DFT results

According to PET-OMat-S (machine-learned potential), HfZrFeAl (space group F-43m) has a lowest zone-center optical phonon frequency (negative if imaginary) of 73.28 cm^-1.

At the r2SCAN meta-GGA level, HfZr2TiS8 (space group P-4m2) shows a mean atomic volume of 20.1 Å3/atom.

At the SevenNet-0 (machine-learned potential) level, La2NiIn5Ga5 (space group I-4m2) (-1.6% biaxial strain in the (001) plane) shows a mean atomic volume of 23.5 Å3/atom.

According to DFT (PBE), BaI2 (space group Fm-3m, no. 225) has a mass density of 4.456 g/cc, a mean nearest-neighbour distance of 3.617 Å, a cell parameter a of 8.354 Å and a mean I-site bond distance (CN = 4) of 3.617 Å. In experiments on BaI2 (Pnma), the density is 5.15 g/cm³ (printed as specific gravity).

According to DFT (PBEsol), VFe (space group Pm-3m) (-1% biaxial strain in the (001) plane) has a mass density of 7.800 g/cc, a mean nearest-neighbour distance of 2.454 Å, a d_min(Fe–first shell) of 2.454 Å, a d_max from Fe to its first coordination shell of 2.454 Å and a strain perpendicular to the (001) plane of 1.446 %.

At the PBE+U level, Ge3LiMn2O9 (space group P-1, no. 2) shows a total magnetic moment per atom of 0.60 Bohr magnetons per atom.

At the DFT (PBE) level, ordered AuCl0.5Br0.5 (space group I4_1md, no. 109) ((001) biaxial strain, ε∥ = -3.6%, ε⊥ = 0) shows an energy relative to the unstrained structure of 5.939 meV per atom and an average in-plane stress (σxx + σyy)/2 (tensile > 0) of -0.907 GPa.

At the PBE0 level, MgO2Sn (space group P4/nmm, no. 129) shows a calculated smallest direct gap of 3.491 eV.

At the PET-OMAD-S (machine-learned potential) level, O6Sr2TiZr (space group P4/mcc, no. 124) shows a mean atomic volume of 12.7 Å3/atom.

According to DFT (PBEsol), elpasolite AgBiBr6Cs2 has a hole effective mass (harmonic mean over directions) of 0.347 m₀.

At the r2SCAN meta-GGA level, Sb2Se3 (space group P21/m) shows a mass density of 5.359 g/cc, a mean nearest-neighbour distance of 2.697 Å, a cell parameter a of 6.814 Å, a lattice constant b of 4.023 Å, a c of 10.93 Å and a ∠(a, c) of the conventional cell of 96.55 degrees. Experimentally, Sb2Se3 (orthorhombic, Pnma) has a density of 5.81 g/cm³ (298 K).

At the DFT (PBEsol) level, CuZn (space group P4mm, no. 99) shows a mean atomic volume of 12.3 Å3/atom. As measured, CuZn (Pm-3m) has a volume of 12.77 Å³/atom (diffraction).